First-principles data

HSE06 hybrid DFT run on SrSiF6 (space group R-3m, #166) finished: calculated minimum direct band gap = 10.07 eV
HSE06 hybrid DFT run on Bi3NaO4Cl2 (space group Amm2, #38) finished: calculated minimum direct band gap = 3.76 eV, calculated band gap including spin-orbit coupling = 3.20 eV; vs experiment: Bi3NaO4Cl2 (alloy, I4/mmm): band gap 3.04 eV (UV-vis diffuse reflectance)
HSE06 hybrid DFT run on Ag2GeS3 (space group Cmc21, #36) finished: calculated minimum direct band gap = 1.81 eV; vs experiment: smallest direct gap 2.13 eV (powder, UV-vis diffuse reflectance)
HSE06 hybrid DFT run on MgY2CBr4 (space group R-3m, #166) finished: calculated minimum direct band gap = 1.71 eV
HSE06 hybrid DFT run on SnAu2K2S4 (space group P-1, #2) finished: calculated minimum direct band gap = 2.91 eV
HSE06 hybrid DFT run on SiPCl (space group R3m) finished: calculated minimum direct band gap = 3.30 eV
r2SCAN+rVV10 run on Ruddlesden-Popper SnBa2O4 (space group I4/mmm, #139) finished: calculated minimum direct band gap = 3.86 eV
HSE06 hybrid DFT run on Li2Na3IO6 (space group C2/m, #12) finished: calculated minimum direct band gap = 4.39 eV
HSE06 hybrid DFT run on YCaNaF6 (space group P3, #143) finished: calculated minimum direct band gap = 9.96 eV
HSE06 hybrid DFT run on SnPbCs2F6 (space group R3, #146) finished: calculated minimum direct band gap = 4.61 eV
HSE06 hybrid DFT run on AsTeI (space group P3m1, #156) finished: calculated minimum direct band gap = 1.44 eV
HSE06 hybrid DFT run on RbSrSb (space group P4/nmm) finished: calculated minimum direct band gap = 1.92 eV